[PBE] hexagonal Pd2Ge (palladium germanide) (P63/mmc): theoretical density = 10.31 g/cc, average nearest-neighbor distance ⟨d_NN⟩ = 2.611 Å, cell parameter a = 4.317 Å, lattice constant c = 5.697 Å, average distance from the Pd site to the atoms in its nearest-neighbour shell = 2.822 Å [experimental value: Pd2Ge (Fe2P type, P-62m): density = 10.69 g/cm³ (X-ray density)]
[PBEsol] trigonal ordered Ge0.25Si0.75O2 (P321), -1% biaxial strain in the (0001) plane: V/N = 16.0 Å^3/atom
[PBEsol] orthorhombic Na3Sb (sodium antimonide) (Pmm2), +0.8% uniaxial strain along [010]: V/N = 27.9 Å^3/atom [experimental value: unstrained Na3Sb (P63/mmc): volume = 29.48 Å³/atom (diffraction)]
[GFN1-xTB (tight binding)] rhombohedral In5ScN6 (indium scandium nitride) (R3) (remark: without LO-TO splitting): highest phonon wavenumber at q = 0 (without LO–TO splitting) = 522 cm⁻¹
[MACE-MPA-0 (machine-learned potential)] monoclinic ordered InP0.25As0.25Sb0.5 (Cm) (remark: without LO-TO splitting): highest phonon wavenumber at q = 0 (without LO–TO splitting) = 284 cm⁻¹
[r2SCAN+D3(BJ)] tetragonal Au5HCl4 (I4/mmm), at 3 GPa: theoretical min. direct gap = 0.310 eV
[PBEsol] tetragonal MnFe intermetallic (P4/mmm), +2.4% uniaxial strain along [001] (remark: doubtful): theoretical bandgap = 0.00 eV
[LDA] rhombohedral ordered In0.5Ga0.5Se (R3m) (remark: doubtful: the gap is so narrow that the bands may be inverted): CBM effective mass = 0.06 mₑ
[SevenNet-l3i5 (machine-learned potential)] tetragonal YTaO4 (yttrium tantalum oxide) (P-4m2): E_f = -3.01 eV/atom [experimental value: YTaO4 (M' monoclinic, P2/c): formation enthalpy = -2067 kJ/mol (powder, 298 K, oxide melt solution calorimetry with literature oxide enthalpies)]
[PBEsol] Ga2SbAs (P3m1), P3m1 order with 38% unlike pairs: V/N = 25.6 Å^3/atom
[PBEsol] monoclinic ordered TiSi0.625Ge0.375 (P2/m), +3% biaxial strain in the (001) plane: V/N = 15.1 Å^3/atom
[r2SCAN] monoclinic ordered Ga0.25Al0.75As (Cm): V/N = 22.8 Å^3/atom